Computed values

MoVS3Se [Pm] / DFT (LDA) / density of states within about 0.2 eV of the Fermi level 0.528 states/eV per atom
TiMoCo6 [P-6m2], ε_biax = -3% in the (0001) plane / rVV10 / density of states within about 0.2 eV of the Fermi level 0.835 states/eV per atom
BAl3Sb2As2 [Cmm2] / DFT-PBEsol / density of states within about 0.2 eV of the Fermi level 0.029 states/eV per atom
La3O4At [P4/mmm] / DFT-PBEsol / volume 20.6 Å³ per atom
WMoIr2Co4 [Amm2], +1% biaxial strain in the (001) plane / DFT-PBEsol / density of states within about 0.2 eV of the Fermi level 0.784 states/eV per atom / spin polarisation near the Fermi level 7.03 % / largest spin moment on one atom 0.577 μB / energy relative to the unstrained cell 4.385 meV/atom / mean in-plane stress, positive in tension 5.582 GPa
tetragonal Mo2B / PBEsol+DMFT / largest lasting moment of a d shell in the paramagnet 0.052 μB / largest instantaneous moment of a d shell 1.735 μB / mass enhancement of the quasiparticles 1.096
KSmS2 [R-3m] / DFT-PBEsol / lattice constant a 4.108 Å / lattice constant c 21.57 Å / density 4.008 g/cm³ / mean distance to the nearest neighbour 2.887 Å [observed: a = 4.117 Å (single crystal, single-crystal X-ray diffraction)]
Na3AlF6 [I4/mmm], P = 15 GPa / DFT-HSE06 (remark: doubtful) / hole mass (harmonic mean over directions) 4.430 m_e